{"compound": "2H-SiC", "method": "PBEsol on HSE06 bands + spin-orbit coupling", "isotropic average of the electron mobility at T = 300 K [cm² V⁻¹ s⁻¹]": 1703, "c-axis electron mobility μ_n (300 K) [cm² V⁻¹ s⁻¹]": 2309, "electron mobility μ_e in the loading direction at T = 300 K [cm² V⁻¹ s⁻¹]": 2309, "direction-averaged hole drift mobility at 300 K [cm² V⁻¹ s⁻¹]": 141.0, "hole mobility in the ab plane at 300 K [cm² V⁻¹ s⁻¹]": 148.3, "μ_h (∥ c, 300 K) [cm² V⁻¹ s⁻¹]": 126.3, "observed": "SiC (4-layer polytype, P63mc): electron mobility = 900 cm²/(V s) (300 K, handbook's upper value for pure samples); SiC (4H, P63mc): electron mobility = 1000 cm²/(V s) (along c, 298 K, light doping, 1e14 cm-3), hole mobility = 0.012 m²/(V s) (300 K, undoped), hole mobility = 120 cm²/(V s) (in the basal plane, 298 K), hole mobility = 120 cm²/(V s) (along c, 298 K)"}
{"compound": "AuNCO", "space_group": "R3̄", "system": "at 4 GPa", "method": "DFT-PBEsol", "calculated direct gap E_g,dir [eV]": 1.882}
{"compound": "ilmenite-type ZnGeO3", "space_group": "R-3", "system": "+1.5% biaxial strain in the (11-20) plane", "method": "RS-DDH", "calculated energy gap [eV]": 4.9}
{"compound": "intermetallic CoPtCu", "space_group": "P4/nmm", "method": "DFT-PBEsol", "DOS within ~0.2 eV of E_F [states/eV per atom]": 0.740, "spin polarisation near the Fermi level [%]": -45.75, "Hill shear modulus [GPa]": 93.70, "isotropic Young's modulus in the Voigt–Reuss–Hill (VRH) scheme [GPa]": 246.7, "C11 [GPa]": 387.3, "C12 [GPa]": 121.7}
{"compound": "tantalum niobium telluride TaNbTe₂", "space_group": "P6̄2m", "method": "DFT-r2SCAN", "mean atomic volume [Å3/atom]": 22}
{"compound": "TiSnO", "space_group": "P3m1", "system": "on the lattice of HfSnO", "method": "r2SCAN+rVV10", "remark": "without LO-TO splitting", "ω_max(Γ) [cm^-1]": 307}
{"compound": "SrCa3O4", "space_group": "Pm-3m", "method": "DFT-PBEsol", "calculated energy gap [eV]": 3.2}
{"compound": "intermetallic RuNiZnGa", "space_group": "F4̄3m", "method": "DFT-r2SCAN", "lowest zone-center optical phonon frequency (negative if imaginary) [cm^-1]": 195.8, "EPC constant λ": 0.113, "average distance an electron travels between collisions at 300 K [nm]": 22.84}
{"compound": "Ba2LuAuO6", "space_group": "Fm-3m", "method": "HLE16", "remark": "doubtful", "m_h* (harmonic average over directions) [m₀]": 1.801}
{"compound": "BaIrAs2", "space_group": "R-3m", "method": "DFT-r2SCAN", "mass per unit volume [g/cm3]": 8.768, "⟨d_NN⟩ [Å]": 2.726, "cell length a [Å]": 4.165, "c lattice constant [Å]": 18.13, "average of the 6 shortest interatomic distances from the Ir site [Å]": 2.563}
{"compound": "B2 CoGa", "space_group": "Pm3̄m", "method": "DFT-HSE06", "DOS within ~0.4 eV of E_F [states/eV per atom]": 0.333}
{"compound": "lead silicide PbSi₃", "space_group": "Fmm2", "method": "SCAN", "DOS within ~0.2 eV of E_F [states/eV per atom]": 0.037}
{"compound": "In₂GaAsPSb", "space_group": "Cm", "system": "+3.38% shear strain between [100] and [010]", "method": "DFT-r2SCAN", "remark": "without LO-TO splitting", "ω_max(Γ) [cm^-1]": 339}
{"compound": "Na4H4TeS3", "space_group": "Cm", "method": "DFT-HSE06", "calculated direct gap E_g,dir [eV]": 1.765}
{"compound": "intermetallic Pt₂AgAu₅", "space_group": "I4/mmm", "system": "-3% uniaxial strain along [110], other dimensions held", "method": "r2SCAN+rVV10", "DOS within ~0.2 eV of E_F [states/eV per atom]": 0.382}
{"compound": "cadmium magnesium zinc telluride Cd₂Mg₃ZnTe₆", "space_group": "P1", "method": "evGW0@r2SCAN", "calculated energy gap [eV]": 2.9}